DFT results

[DFT (PBEsol)] Mg2TiGeO6 in #146, +1.5% isotropic strain within the (0001) plane (remark: doubtful): direction-averaged hole mass m_h (harmonic mean) = 1.226 m_0
[MACE-MPA-0 (machine-learned potential)] titanium cobalt palladium germanide Ti3CoPd2Ge3 in #38: bulk modulus = 152 GPa
[PBE0] magnesium zinc indium nitride Mg3Zn3In4N8 in #5: theoretical VBM–CBM gap = 1.70 eV
[SCAN] strontium zirconium titanium oxide Sr2ZrTiO6 in #99: volume = 13.2 Å^3/atom
[DFT (PBE)] scandium iron aluminum oxide Sc2FeAlO6 in #12 (remark: doubtful): max. atomic spin moment m_s = 1.894 μ_B
[DFT (PBEsol)] InGaAl2P4 in Cm, -1.5% biaxial strain in the (001) plane: volume = 21.1 Å^3/atom
[DFT (PBE)] CsTiF3 in Pm-3m: net spin moment = 0.40 μB/atom
[SevenNet-0 (machine-learned potential)] intermetallic Ni4CuIn5 in #83: lowest q = 0 optical phonon frequency ν_opt (minus sign if imaginary) = 45.33 cm^-1
[PET-OMat-S (machine-learned potential)] α-Sn, +1.5% isotropic strain within the (001) plane (remark: without LO-TO splitting): highest phonon wavenumber at q = 0 (without LO–TO splitting) = 176 cm^-1 [experimental value: Sn (diamond cubic (alpha-Sn), Fd-3m): highest zone-centre phonon 198 cm⁻¹ (film, 300 K, Raman spectroscopy)]
[optB88-vdW] LiC12, sheet: DOS within ~0.2 eV of E_F = 0.163 states/eV per atom
[CHGNet 0.3.0 (machine-learned potential)] intermetallic CoRh2CuAl8 in #65, -3% isotropic strain within the (100) plane (remark: doubtful: it relaxed to a cell whose proportions differ from the given one's by over 8%): volume = 15.6 Å^3/atom
[DFT (PBEsol)] cobalt nickel tin silicide CoNiSnSi in #99: average Fermi velocity = 3.470 10⁵ m/s
[DFT (PBEsol)] Pb2SnZrO6 in P4/mmm: volumetric mass density = 8.614 g/cm³, mean nearest-neighbor separation = 2.211 Å, a-axis length = 4.124 Å, c-axis length = 8.163 Å, Sn-site bond length averaged over the 6 nearest neighbours = 2.046 Å
[MACE-MPA-0 (machine-learned potential)] lithium lead silicide LiPbSi in #194: stiffness matrix element C11 = 40.95 GPa, stiffness matrix element C12 = 69.29 GPa, stiffness matrix element C13 = 10.10 GPa, stiffness matrix element C33 = 71.04 GPa, stiffness matrix element C44 = 4.85 GPa
[PET-OMat-S (machine-learned potential)] SnSi4 in R-3m, -2.4% biaxial strain in the (10-10) plane: volume = 22.4 Å^3/atom
[DFT (PBEsol)] gallium aluminum phosphide GaAl5P6 in #8: theoretical E_g^dir = 1.613 eV
[PBE+D3] In3Ga2P4As in #160, at 8 GPa: direction-averaged hole mass m_h (harmonic mean) = 0.175 m_0
[DFT (PBEsol)] BePbSeS in #25: DOS within ~0.2 eV of E_F = 0.071 states/eV per atom
[DFT (PBEsol)] Pb3ZrTi2O9 in Cmmm: m_e* = 0.69 m_0
[CHGNet 0.3.0 (machine-learned potential)] ZrTi2MoN4 in R3m, at 3 GPa: volume = 10.3 Å^3/atom
[DFT (PBE)] Zr3HfO8 in P-4m2, -1.5% biaxial strain in the (110) plane: theoretical VBM–CBM gap = 4.08 eV
[HSE06@PBE] alpha-Ga4GeO8: theoretical E_g^dir = 4.098 eV
[GFN1-xTB (tight binding)] In2Ga3AlP6 in Cm: bulk modulus = 72 GPa
[DFT (PBE)] barium titanium tin oxide Ba2TiSnO6 in #123: volumetric mass density = 6.414 g/cm³, mean nearest-neighbor separation = 2.192 Å, a-axis length = 4.119 Å, c-axis length = 8.197 Å, Ba-site bond length averaged over the 12 nearest neighbours = 2.908 Å
[MACE-MPA-0 (machine-learned potential)] tungsten titanium oxide WTiO4 in #65, +2% isotropic strain within the (010) plane (remark: doubtful: it relaxed to a cell whose proportions differ from the given one's by over 8%): volume = 11.9 Å^3/atom
[PBE+D3(BJ)] Cd2ZnCl6 in P-3m1, +3% uniaxial strain along [11-20]: volume = 24.1 Å^3/atom
[DFT (PBE)] W2CuAl5 in P4/mmm, -0.8% biaxial strain in the (110) plane (remark: doubtful: the result may have an error that comes from the set-up or the analysis): energy difference ΔE with respect to the unstrained lattice = 2.670 meV per atom
[DFT (r2SCAN)] lead tin titanium oxide Pb2SnTiO6 in #6: direction-averaged hole mass m_h (harmonic mean) = 0.640 m_0
[DFT (r2SCAN)] ordered Cd0.5Zn0.5O in #156, +1% isotropic strain within the (0001) plane (remark: doubtful: it includes the strain energy of another functional's geometry): energy difference ΔE with respect to the unstrained lattice = 5.871 meV per atom
[DFT (PBE)] indium gallium zinc oxide InGaZnO4 in #160, -1.5% isotropic strain within the (0001) plane: ε_zz (z normal to the (0001) plane) = 1.393 %
[DFT (PBEsol)] lanthanum iron scandium oxide La2FeScO6 in #123, at the lattice parameters of La2FeAlO6: net spin moment = 0.22 μB/atom
[PBE+D3(BJ)] tungsten sulfide WS2 in #194, +1.2% isotropic strain within the (0001) plane: theoretical E_g^dir = 1.676 eV [experimental value: unstrained WS2 (P63/mmc): smallest direct gap 1.98 eV (300 K, A exciton transition energy, exciton binding not added)]